[rev-vdW-DF2] VMoSe3Te (P3m1): net magnetic moment = 0.1 μB/atom
[DFT (PBE)] CoCu (R-3m), external pressure of 12 GPa: net magnetic moment = 0.8 μB/atom
[DFT (r2SCAN)] Bi2RuAlO6 (P4/mmm): net magnetic moment = 0.1 μB/atom
[DFT (r2SCAN)] PrLiOS (P4/nmm): net magnetic moment = 0.5 μB/atom
[PBE+U] KMnSiO4 (P1): net magnetic moment = 0.6 μB/atom
[LDA+U] Bi2FeAlO6 (R-3), -1% biaxial strain in the (0001) plane: net magnetic moment = 0.5 μB/atom
[DFT (r2SCAN)] VPtSi (F-43m): net magnetic moment = 0.3 μB/atom
[DFT (LDA)] Pd2MnPt3Ni2 (Cmmm), on the lattice of Fe2MnPt3Ni2: net magnetic moment = 0.6 μB/atom
[DFT (PBE)] CoSe2 (cobalt diselenide) (Pa-3), at the lattice parameters of CoTe2: net magnetic moment = 0.3 μB/atom
[DFT (r2SCAN)] Li4Co3WO8 (R-3m): net magnetic moment = 0.6 μB/atom
[PBE+U] Rb3Co2ZnF9 (Cm): net magnetic moment = 0.4 μB/atom
[DFT (r2SCAN)] MnCr2S4 (manganese thiochromite) (C2/m): net magnetic moment = 0.1 μB/atom; vs experimental value: MnCr2S4 (spinel, Fd-3m): saturation moment per atom = 0.181 μB (4.2 K, at 10 kOe)
[DFT (PBEsol)] VAu4 (I4/m), +2.4% biaxial strain parallel to (110): net magnetic moment = 0.4 μB/atom; vs experimental value: unstrained VAu4 (I4/m): saturation moment per atom = 0.2013 μB (pulsed-field magnetization)
[DFT (r2SCAN)] K3MoI6 (Fm-3m), at the lattice parameters of K3MoBr6: net magnetic moment = 0.3 μB/atom
[DFT (r2SCAN)] Fe2RhCo (Cmmm): net magnetic moment = 2.3 μB/atom
[optB88-vdW] MnCo3PbSn3 (R3): net magnetic moment = 0.3 μB/atom
[DFT (PBEsol)] B2 ErZn (Pm-3m), +2% uniaxial strain along [110], other dimensions held: net magnetic moment = 1.2 μB/atom
[DFT (PBEsol)] CuSeO4 (copper selenate) (Cmcm), +1.5% [100] uniaxial strain: net magnetic moment = 0.2 μB/atom
[DFT (PBE)] MnTe, sheet (remark: not the ground state): net magnetic moment = 0.7 μB/atom
[DFT (PBEsol)] Ti2NbVO8 (Pmmm): net magnetic moment = 0.1 μB/atom
[DFT (LDA)] Mn3Ni3AsP2 (P-6): net magnetic moment = 0.7 μB/atom
[PBE+D3(BJ)] HfVPtTe6 (P3m1), +1.5% (0001) biaxial strain, out-of-plane dimension fixed: net magnetic moment = 0.2 μB/atom
[DFT (PBE)] Ni2CuAs (P-3c1): net magnetic moment = 0.0 μB/atom
[DFT (r2SCAN)] CsCl-type iron monoaluminide: net magnetic moment = 0.4 μB/atom
[DFT (PBE)] CdMn5Se6 (C2/m), on the lattice of CdMn5Te6: net magnetic moment = 1.9 μB/atom
[DFT (PBE)] FeNi2 (I4/mmm): net magnetic moment = 1.3 μB/atom; vs experimental value: FeNi2 (alloy, Fm-3m): saturation moment per atom = 1.444 μB (2 K, SQUID)
[SCAN] CsCl-type AlNi, at the lattice parameters of AlCu: net magnetic moment = 0.0 μB/atom
[DFT (PBE)] Co3In2Te2 (R-3m): net magnetic moment = 0.3 μB/atom
[DFT (LDA)] Cr3GaN (Pm-3m), on the lattice of Co3GaN: net magnetic moment = 0.0 μB/atom
[DFT (PBE)] FeTe (iron(II) telluride) (P63/mmc) (remark: not the ground state): net magnetic moment = 0.0 μB/atom
[DFT (PBEsol)] CoAgCu4 (Cm): net magnetic moment = 0.2 μB/atom
[DFT (PBE)] Na3CoO3 (I-43m): net magnetic moment = 0.6 μB/atom